Calculated properties

| Formula | Symmetry | System | Functional | Remark | Result | experimental value |
|---|---|---|---|---|---|---|
| triclinic C6H16O14 | P-1, No. 2 | -1.5% equibiaxial strain in (001) | rVV10 | - | hole conductivity effective mass (directional harmonic mean) 1.861 m_0 | - |
| trigonal AlBaF6In | P312, No. 149 | - | HSE06+BSE | - | exciton binding energy (lowest direct state) 1.057 eV; lowest dipole-allowed exciton energy 3.981 eV; index of refraction n at a wavelength of 589 nm accounting for electron-hole attraction 1.762 | - |
| triclinic C16H10HgN4O2 | P-1, No. 2 | - | rVV10 | - | effective mass of electrons 1.04 m_0 | - |
| MgSn2As2 | Cmc21 | - | PET-MAD-S 1.6 (machine-learned potential) | without LO-TO splitting | highest Γ-point phonon frequency 229 cm-1 | - |
| tetragonal Ag5Ti2 | I4/mmm, No. 139 | - | DFT (LDA) | - | cell volume per atom 16 Å^3/atom | - |
| delafossite CuO2Sc | R-3m, No. 166 | +4.5% equibiaxial strain in (0001) | TPSS | - | cell volume per atom 14 Å^3/atom | unstrained CuO2Sc (R-3m): volume 12.75 Å³/atom (diffraction) |
| pseudobrookite-type O5Sc2Ti | - | +1.6% equibiaxial strain in (001) | DFT (r2SCAN) | - | longest Sc–X distance (X = first-shell neighbor) 2.236 Å; strain along the (001) plane normal -1.012 % | - |
| cubic CGaIr3 | Pm-3m, No. 221 | - | hybrid DFT (HSE06) | - | DOS near EF (about ±0.2 eV) 0.436 states/eV per atom; GH 43.60 GPa; isotropic Young's modulus in the Voigt–Reuss–Hill (VRH) scheme 124.6 GPa; C11 374.3 GPa; C12 249.5 GPa; C44 34.20 GPa | - |
| Y2ZnAl | P4/mmm | - | PET-OMat-S (machine-learned potential) | - | GH 33.60 GPa; isotropic Young's modulus in the Voigt–Reuss–Hill (VRH) scheme 84.89 GPa; C11 81.19 GPa; C12 47.27 GPa; C13 50.65 GPa; C33 78.03 GPa | - |
| tetragonal Cs2F2I4Mn | I4/mmm, No. 139 | - | BEEF-vdW | - | total magnetic moment per atom 0.3 μB per atom | - |
| rhombohedral ordered Sn0.6Ge0.1Si0.3 | R3m, No. 160 | +3% equibiaxial strain in (0001) | TPSS | - | computed bandgap 0.0 eV | - |
| tetragonal ordered ZnSe0.2Te0.8 | I-4, No. 82 | - | DFT (LDA) | doubtful: it includes the strain energy of another functional's geometry | formation energy per atom -0.4 eV/atom | - |